Simulation summary

- WReS4 (No. 164): PBE+D3(BJ) volume 17 Å³/atom
- Co2Ni2GeSi3 (No. 6), -4.5% (100) biaxial strain: GFN1-xTB (tight binding) volume 12 Å³/atom
- La2NCl3 (Ibam), -0.5% biaxial strain in the (001) plane: DFT (PBE) volume 25 Å³/atom
- SrCdSn2 (No. 38): DFT (PBE) volume 32 Å³/atom
- cubic magnesium stannide: DFT-LDA volume 25 Å³/atom; vs expt.: volume = 25.73 Å³/atom (diffraction)
- W2VN3 (No. 174): PET-OMat-S (machine-learned potential) volume 10 Å³/atom
- rock-salt potassium bromide (No. 225): DFT (PBEsol) volume 35 Å³/atom; vs expt.: volume = 35.69 Å³/atom (diffraction)
- half-Heusler MgCuBi (No. 216), +1.5% (110) biaxial strain: PET-OMAD-S (machine-learned potential) volume 22 Å³/atom